crystal & space group & case & method & remark & result & experiment \\
\hline
La3Y2Sn3 & P63/mcm & Cd substituting for Sn, 1 in 12 & HSE06 hybrid DFT & - & density of states N(E) averaged over approximately E_F ± 0.4 eV 0.743 states/eV per atom & - \\
orthorhombic FeYO3 & - & - & r2SCAN meta-GGA & doubtful & volume 11.3 Å³ per atom & volume = 11.19 Å³/atom (diffraction) \\
ScNb2O6 & P21/c & (010) surface, 9.5 Å film & HSE06 hybrid DFT & - & calculated energy band gap 1.19 eV & - \\
tetragonal Zn3Cd3S4Se2 & P-4m2, No. 115 & - & HSE06 hybrid DFT & - & calculated widest band gap in the vicinity of the Fermi level 2.198 eV; calculated HOMO-LUMO energy gap ΔE_HL 2.198 eV & - \\